First-principles data

- K-Ag-Bi compound K3Ag3Bi2 [R-3m]: r2SCAN+rVV10 computed bandgap energy 1.22 eV
- ZnWO4 [P3121]: HSE06 computed bandgap energy 6.41 eV
- Li2ZnB2O5 [P1]: r²SCAN computed bandgap energy 4.33 eV
- Li-Gd-Ag compound Li6GdAg3 [C2/m]: r²SCAN computed bandgap energy 0.00 eV
- FeMoN2 [Cm]: r²SCAN computed bandgap energy 0.00 eV
- Ac-Pd-Bi compound Ac4Pd5Bi [Immm]: r²SCAN computed bandgap energy 0.00 eV
- Mn2FeWO6 [R3]: r²SCAN computed bandgap energy 0.55 eV
- Y2GeI2 [R-3m]: rev-vdW-DF2 computed bandgap energy 0.13 eV
- AgBS3 [P2_1/c]: HSE06 computed bandgap energy 2.40 eV
- beryllium chromium sulfide (BeCr2S4) [Pnma]: r²SCAN computed bandgap energy 0.99 eV
- bismuth zinc titanate [Cm]: HSE06+D3 computed bandgap energy 2.74 eV
- sodium aurate [Pmmm]: r²SCAN computed bandgap energy 1.19 eV
- vanadium chromium rhenium boride (V2CrReB4) [Pmm2]: PBE computed bandgap energy 0.00 eV
- kalsilite (KAlSiO4) [P63]: DD-r2SCANH computed bandgap energy 8.93 eV
- tetragonal Rb2KScF6: HSE06 computed bandgap energy 8.82 eV
- Rb-Au-Sn compound Rb5AuSn4 [Cm]: r²SCAN computed bandgap energy 0.67 eV
- radium cadmium tungsten oxide (Ra2CdWO6) [I-42m]: r2SCANh computed bandgap energy 2.93 eV
- calcium magnesium manganese nitride (CaMg3Mn2N4) [P3m1]: HSE06 computed bandgap energy 1.75 eV
- sodium indium niobium oxide (Na2InNbO2) [P-6m2]: r²SCAN computed bandgap energy 0.00 eV
- barium indium niobate [Fm-3m]: GW (G₀W₀@r2SCAN) computed bandgap energy 5.43 eV
- NaLiF2 [Fd-3m]: HSE06 computed bandgap energy 9.60 eV
- Pb2ZrO6 [P-31m]: HSE06+D3 computed bandgap energy 2.24 eV
- MnScSb2O6 [P-1]: HSE06 computed bandgap energy 2.74 eV
- Na2GeTeO6 [Fm-3m]: r²SCAN computed bandgap energy 0.00 eV
- thallium silver calcium oxide (TlAgCa2O4) [Cmmm]: r²SCAN computed bandgap energy 0.00 eV
- cesium calcium hydride (Cs2CaH4) [I4/mmm]: HSE06 computed bandgap energy 4.07 eV
- Y2ZrO4S [R-3m]: r²SCAN computed bandgap energy 3.88 eV
- Lu2S3 [Pnma]: HSE06 computed bandgap energy 1.51 eV [measured: Lu2S3 (R-3c): band gap 3.2 eV]
- lanthanum silver antimonide (LaAgSb2) [P4/nmm]: HSE06 computed bandgap energy 0.00 eV [measured: band gap 0 eV (a metal, no gap)]
- copper gold sulfide (CuAuS4) [P2_1/m]: HSE06 computed bandgap energy 0.66 eV
- PbNb5Se8 [C2/m]: r²SCAN computed bandgap energy 0.00 eV
- PtRuSiS3 [P2_1]: HSE06 computed bandgap energy 0.81 eV